DFT results

Q: What does DFT (PBE) give for C14 ZrAl2 (space group P63/mmc)?
A: The mean atomic volume is 18 Å^3/atom.

Task: estimate the rev-vdW-DF2 result for Cl1 S1 Ti1 (space group No. 59).
Answer: mean atomic volume 19 Å^3/atom

Task: estimate the r2SCAN+rVV10 result for Al1 Cl6 Na1 Rb2 (space group No. 225).
Answer: mean atomic volume 25 Å^3/atom

Task: estimate the r2SCAN+rVV10 result for TaSeS3 (space group P-1).
Answer: mean atomic volume 22 Å^3/atom

Q: What does DFT (PBE) give for Be1 Ru1 (space group No. 221)?
A: The mean atomic volume is 11 Å^3/atom.

Task: estimate the HSE06 hybrid DFT result for RbNaSn2O3 (space group R32).
Answer: mean atomic volume 21 Å^3/atom

Task: estimate the r2SCAN meta-GGA result for B4 Nb1 Ta2 Ti1 (space group No. 25).
Answer: mean atomic volume 11 Å^3/atom

Q: What does HSE06+D3 give for LiInS₂ (lithium thioindate) (space group No. 26)?
A: The mean atomic volume is 22 Å^3/atom.
Experiment gives LiInS2 (Pna21) a volume of 22.43 Å³/atom (diffraction).

Q: What does r2SCAN meta-GGA give for C54 titanium digermanide?
A: The mean atomic volume is 16 Å^3/atom.
Experiment gives it a volume of 15.97 Å³/atom (diffraction).

Task: estimate the r2SCAN+rVV10 result for Hf3 Rb4 Se14 (space group No. 15).
Answer: mean atomic volume 30 Å^3/atom

Task: estimate the r2SCAN+rVV10 result for CaGe2S5 (space group Fd-3m).
Answer: mean atomic volume 24 Å^3/atom

Q: What does DFT (PBEsol) give for Al1 Ca1 Ge1 (space group No. 187)?
A: The mean atomic volume is 22 Å^3/atom.